Cs2LiNbS4 (P-1): calculated and measured properties

Volume
- experiment: 30.37 Å³/atom (diffraction)
- calculated, r²SCAN+rVV10: 30.38 Å³/atom
- calculated, GGA-PBE: 32.58 Å³/atom
- calculated, HSEsol: 30.24 Å³/atom